L10 MnPd (P4/mmm), -0.5% biaxial strain in the (001) plane | r²SCAN | volume 14.8 Å³ per atom [lab value: unstrained MnPd (P4/mmm): volume = 14.84 Å³/atom (diffraction)]
Ta2Pd (I4/mcm, tetragonal) | EAM (force field) | volume 18.0 Å³ per atom
TaV5 (P-3m1) | HSE | volume 13.9 Å³ per atom
BaGeSi (P-6m2, hexagonal) | vdW-DF3-opt2 | volume 26.6 Å³ per atom
BiTeO (I4/mmm, tetragonal) | BEEF-vdW | volume 24.9 Å³ per atom
In2Al3N4As (R3m, rhombohedral) | r²SCAN | volume 14.4 Å³ per atom
ordered MgSe0.5Te0.5 (P4/mmm, tetragonal) | rev-vdW-DF2 | volume 24.4 Å³ per atom
Pb4SnTe5 (R-3m), -3% biaxial strain in the (0001) plane | GGA-PBEsol | volume 32.0 Å³ per atom
double perovskite Ba2YSbO6 | r²SCAN | volume 15.0 Å³ per atom
Zn3SeTe2 (Cc, monoclinic) | SevenNet-0+D3(BJ) (machine-learned potential) | volume 26.3 Å³ per atom
beta-divanadium nitride | HSE | volume 10.1 Å³ per atom
SrGaB2S2O4 (P-1, triclinic) | SevenNet-0 (machine-learned potential) (remark: doubtful: it relaxed to a cell whose proportions differ from the given one's by over 8%) | volume 14.5 Å³ per atom
TiMoGe4 (C2/m, monoclinic) | r2SCAN+SOC | volume 15.5 Å³ per atom
Cd3Se2Te (P3m1) | GGA-PBEsol | volume 29.9 Å³ per atom
LaY3Sb2Se2 (Pm), -1% biaxial strain in the (100) plane | PET-OMAD-S (machine-learned potential) | volume 26.8 Å³ per atom
MgMn2Se2Te (Imm2, orthorhombic) | HSE (remark: not the ground state) | volume 28.5 Å³ per atom